Computed values

| Formula | Symmetry | Case | observed | Theory | Remark | Result |
|---|---|---|---|---|---|---|
| KCd4P3 | R-3m | +1.5% isotropic strain within the (0001) plane | unstrained KCd4P3 (R-3m): a = 4.353, c = 35.381 Å (200 K, diffraction) | DFT (PBEsol) | - | unit-cell parameter a 4.393 Å; c-axis lattice parameter 34.64 Å; crystal density 5.004 g/cm^3; mean nearest-neighbour (NN) spacing 2.684 Å; minimum first-shell coordination distance d_min of Cd 2.554 Å; maximum first-shell bond length around cadmium 2.746 Å |
| Ga2Se3 | P6_122 | at 1.5 GPa | - | DFT (PBEsol) | - | mh* (harmonic average over directions) 0.525 mₑ |
| PbSi4C5 | P3m1 | - | - | PET-OMat-S (machine-learned potential) | - | single-crystal elastic constant C44 102.6 GPa; Voigt-Reuss-Hill Poisson ratio ν_VRH 0.195; aggregate compressional wave velocity VP 8.028 km/s; polycrystalline transverse sound velocity 4.940 km/s; Debye temperature ΘD from the average sound velocity 710.0 K |
| AlSb | F-43m | -1.5% biaxial strain in the (001) plane | unstrained AlSb (F-43m): hole mass = 0.4 m_e | DFT-LDA | - | mh* (harmonic average over directions) 0.180 mₑ; elastic strain energy 3.534 meV atom⁻¹; half-trace of the in-plane stress tensor (compression negative) -1.304 GPa |
| WMo7N8 | P3m1 | - | - | DFT (PBE) | - | unit-cell parameter a 5.752 Å; c-axis lattice parameter 5.674 Å; crystal density 9.884 g/cm^3; mean nearest-neighbour (NN) spacing 2.150 Å |
| Zr2TiSiO8 | Cmm2 | - | - | PBE0 | - | calculated bandgap 4.5 eV |
| HfWO5 | Pmn2_1 | uniaxially strained by -1.2% along [100] | - | DFT (PBE) | - | maximum first-shell bond length around tungsten 2.171 Å; strain averaged over the two transverse directions 0.341 % |
| In2SeS | R3m | +2.25% shear strain between [1-100] and [0001] | - | PBE+D3(BJ) | - | elastic strain energy 0.481 meV atom⁻¹; stress in shear 0.259 GPa |
| RuPdNiSi6 | I4mm | - | - | DFT (PBE) | - | crystal density 5.384 g/cm^3; mean nearest-neighbour (NN) spacing 2.404 Å; unit-cell parameter a 3.913 Å; c-axis lattice parameter 17.51 Å; mean bond length between the Pd site and its 8 nearest neighbours 2.514 Å |
| As3Fe2AlO9 | Cmmm | - | - | DFT (PBEsol) | - | near-Fermi-level density of states (DOS, window half-width ≈ 0.4 eV) 0.453 states/eV per atom; near-EF spin polarization -23.77 %; largest local magnetic moment (spin contribution) 2.118 Bohr magnetons |
| PbSeO3 | - | two-dimensional structure, under an in-plane biaxial strain of +1.5% | - | DFT (PBE) | - | calculated bandgap 3.6 eV |
| Hf2Ni | I4/mcm | - | - | r²SCAN+rVV10 | doubtful: it includes the strain energy of another functional's geometry | ΔHf -0.3 eV per atom |
| HfSnO4 | Cmmm | - | - | DFT (PBEsol) | - | effective mass of electrons 0.34 mₑ |
| wurtzite SiGe | P6_3mc | uniaxially strained by -4.5% along [11-20] | - | GFN1-xTB (tight binding) | - | lowest optical phonon frequency at Γ (imaginary shown as negative) 59.70 1/cm |
| Hg2SeTe | Amm2 | - | - | MACE-MPA-0 (machine-learned potential) | - | ΔHf -0.1 eV per atom |
| spinel MgV2O4 | - | - | ordered moment = 0.47 μB (for V, the component along c, at a low temperature, by neutron diffraction, on a single crystal) | DFT (PBEsol) | not the ground state | largest local magnetic moment (spin contribution) 1.484 Bohr magnetons |
| CoNi | Fd-3m | - | - | DFT (PBEsol) | - | atomic volume 10 Å³ per atom |
| TiMoS4 | P-6m2 | using the ZrMoS4 cell parameters | - | PBE+D3(BJ) | - | calculated bandgap 0.0 eV |
| CuAu-ordered Ga2AsSb | P-4m2 | - | - | PET-OMAD-S+D3(BJ) (machine-learned potential) | - | single-crystal elastic constant C44 45.82 GPa; Voigt-Reuss-Hill Poisson ratio ν_VRH 0.268; Vickers hardness HV from an empirical formula 5.128 GPa; aggregate compressional wave velocity VP 4.352 km/s; polycrystalline transverse sound velocity 2.450 km/s; Debye temperature ΘD from the average sound velocity 278.8 K |
| MgNi4S6 | R-3 | - | - | DFT (PBE) | doubtful: it includes the strain energy of another functional's geometry | ΔHf -0.4 eV per atom |
| Ni2GeSi | P2_1/m | at 7.5 GPa | - | PW91 | - | atomic volume 12 Å³ per atom |
| ZrHf2O6 | C222 | - | - | DFT (PBE) | - | atomic volume 25 Å³ per atom |
| YScAl2O6 | P-3m1 | - | - | DFT (PBE) | - | lowest optical phonon frequency at Γ (imaginary shown as negative) 119.3 1/cm |
| BaCuTeF | P4/nmm | - | - | r²SCAN+D3(BJ) | - | atomic volume 23 Å³ per atom |
| δ-AuSn | - | - | volume = 22.35 Å³/atom (diffraction) | DFT (PBEsol) | - | atomic volume 23 Å³ per atom |
| IrPtNi2Si4 | Pm | uniaxially strained by -0.5% along [001] | - | r2SCAN meta-GGA | - | near-Fermi-level density of states (DOS, window half-width ≈ 0.2 eV) 0.255 states/eV per atom; elastic strain energy 0.230 meV atom⁻¹; longitudinal stress in uniaxial tension (+) or compression (−) -1.067 GPa |
| AlB2-type TiB2 | P6/mmm | - | volume = 8.59 Å³/atom (diffraction) | DFT (PBE) | - | atomic volume 9 Å³ per atom |
| BaLaGaO4 | I4mm | uniaxially strained by +3% along [001] | - | DFT (PBE) | - | elastic strain energy -0.647 meV atom⁻¹ |
| Sr2ZrTiO6 | Pmm2 | - | - | vdW-DF-C09 | - | atomic volume 13 Å³ per atom |
| Cd2SSe | R3m | +1.5% isotropic strain within the (0001) plane | - | DFT (PBE) | - | atomic volume 28 Å³ per atom |
| MoSSe | P3m1 | +0.5% isotropic strain within the (0001) plane | - | PBE+D3(BJ) | - | elastic strain energy 0.605 meV atom⁻¹; half-trace of the in-plane stress tensor (compression negative) 1.233 GPa |
| In2VCS | P-6m2 | - | - | DFT (PBEsol) | - | net magnetization 0.1 μ_B/atom |